Computed values

K2La2Mn3O10 [I4/mmm] by PBE+U → net magnetization 0.53 μB/atom
SiGe [P6̄m2, hexagonal] by PET-OMAD-S (machine-learned potential) → elastic modulus C44 40.02 GPa, Poisson's ratio (Hill) 0.245, H_V (empirical estimate) 6.986 GPa, aggregate compressional wave velocity V_P 5.896 km s⁻¹, transverse acoustic velocity v_T in polycrystalline form 3.426 km s⁻¹, elastic Debye temperature θ_D 408.8 K
CdBiS₂Cl [Pnma, orthorhombic], -1% equibiaxial strain in (100) by PET-OMat-S (machine-learned potential) → energy relative to the unstrained structure 0.735 meV per atom, mean in-plane normal stress in the tension-positive convention -0.474 GPa
Fe₄N [P4̄3m, cubic] by PBE → ΔE_f 0.25 eV/atom [measured: formation enthalpy = -11.1 kJ/mol, or -0.023 eV/atom (cubic, 298 K)]
ScNbSe₄ [P6̄m2, hexagonal], -2.4% equibiaxial strain in (0001) by PBE+D3(BJ) → average volume per atom 21.5 Å³ per atom
CuInSe₂ [P6₃/mmc, hexagonal] by r2SCAN+D4 (remark: without LO-TO splitting) → highest optical phonon frequency at Γ 328 cm^-1 [measured: CuInSe2 (I-42d): highest zone-centre phonon = 212 cm⁻¹ (unpolarised far-infrared reflectivity)]
ThFe₂ [Fd3̄m, cubic], P = 6 GPa by LDA → net magnetization 0.92 μB/atom
Sb₂GaP₂As [P3m1, trigonal], lattice parameters set to In₂GaP₂As values by PBE → calculated E_g 0.00 eV
Al₄PAs₂Sb [Pmm2, orthorhombic] by PET-OMat-S (machine-learned potential) → average volume per atom 24.3 Å³ per atom
zinc-blende GaAs [F-43m] by PBEsol+D3 → average volume per atom 22.9 Å³ per atom [measured: volume = 22.59 Å³/atom (diffraction)]
SrPd [Cmcm, orthorhombic], lattice parameters set to SrPb values by r2SCAN → average nearest-neighbor distance ⟨d_NN⟩ 3.002 Å, ⟨d_NN⟩ (Pd site, 9-fold coordination) 3.374 Å
NaLiClI [R3m, rhombohedral], P = 1 GPa by HSE06@PBE → calculated direct band gap 4.206 eV
K₃NaCrCl₆ [R3̄m, rhombohedral] by r2SCAN → net magnetization 0.36 μB/atom
HfZr₃O₈ [P4̄m2, tetragonal], +2.25% equibiaxial strain in (100) by PBE → energy relative to the unstrained structure 7.508 meV per atom, mean in-plane normal stress in the tension-positive convention 4.581 GPa
CdZnSSe [P3m1, trigonal], -1.6% uniaxial deformation along [0001] by PBEsol → calculated direct band gap 0.654 eV [measured: Cd0.5Zn0.5S0.5Se0.5 (wurtzite, P63mc): band gap = 2.43 eV (film, 300 K, optical transmission)]
Ti₅SnAs₆ [C2/m, monoclinic] by r2SCAN → calculated E_g 0.00 eV